Task: estimate the r²SCAN+U result for PbLa7Cu16O32 in #1.
Answer: density ρ 6.75 g cm⁻³ and signed distance to the hull of all other phases (positive above) 14 meV/atom

Task: estimate the DFT-r2SCAN result for TiTa3Si2(0 1 0) in #65.
Answer: surface energy 3.02 J/m2

Task: estimate the DFT-r2SCAN result for Fe4AlSi3(11-23) in #146 (remark: on the Fe2AlSi side of (11−23), next to Fe).
Answer: dissociation barrier of adsorbed NH3 (r2SCAN) 1.01 eV, r²SCAN transition state energy for dissociative chemisorption of NH3 -0.07 eV and r2SCAN energy of NH3 fragments coadsorbed on neighboring sites -1.03 eV

Task: estimate the RPBE against the same mixture relaxed again result for Pb2Sc5Zr2N6 in #194 (compare: mixture).
Answer: ΔE_RPBE vs. competing-phase mixture 66 meV/atom

Task: estimate the r²SCAN+rVV10 result for KAu2 in #191.
Answer: V/N 26.7 Å3/atom
In the lab, KAu2 (P63/mmc) shows a volume of 22.34 Å³/atom (diffraction).

Q: What does DFT-r2SCAN give for ThMgAl44Si14 in #83?
A: The density ρ is 3.19 g cm⁻³, the signed distance to the hull of all other phases (positive above) is 178 meV/atom, the energy of cohesion is 3.71 eV atom⁻¹ and the density of states at the Fermi energy is 0.39 per eV per atom.

Task: estimate the DFT-HSE06 result for CsInHfBr6 in #216.
Answer: calculated minimum vertical gap between the valence and conduction bands 4.21 eV and calculated Eg^SOC 4.05 eV

Q: What does r²SCAN+rVV10 give for LaInSeS2 in Pnma?
A: The static relative permittivity εr screening a point charge is 23.0.

Q: What does DFT-PBEsol give for KNi2P4(2 1 1) in #139 (no spin)?
A: The surface energy is 0.76 J/m2.

Q: What does HISS give for As2SeS2 in #14?
A: The calculated HISS band gap is 2.12 eV and the calculated difference between the lowest direct and fundamental band gaps (E_dir − Eg) in HISS is 0.10 eV.
When As2SeS2 (amorphous) is measured, the optical gap is 1.79 eV (298 K, glass; edge at 15% transmission, 0.178 cm thick (absorption about 8 cm-1), optical transmission).

Task: estimate the DFT-r2SCAN result for CaPa3N4 in #65 (no spin).
Answer: density ρ 10.92 g cm⁻³, energy of cohesion 6.71 eV atom⁻¹ and density of states at the Fermi energy 0.70 per eV per atom

Task: estimate the r²SCAN+rVV10 result for Ti5ZnSb2 in #140.
Answer: ΔEf -0.52 eV atom⁻¹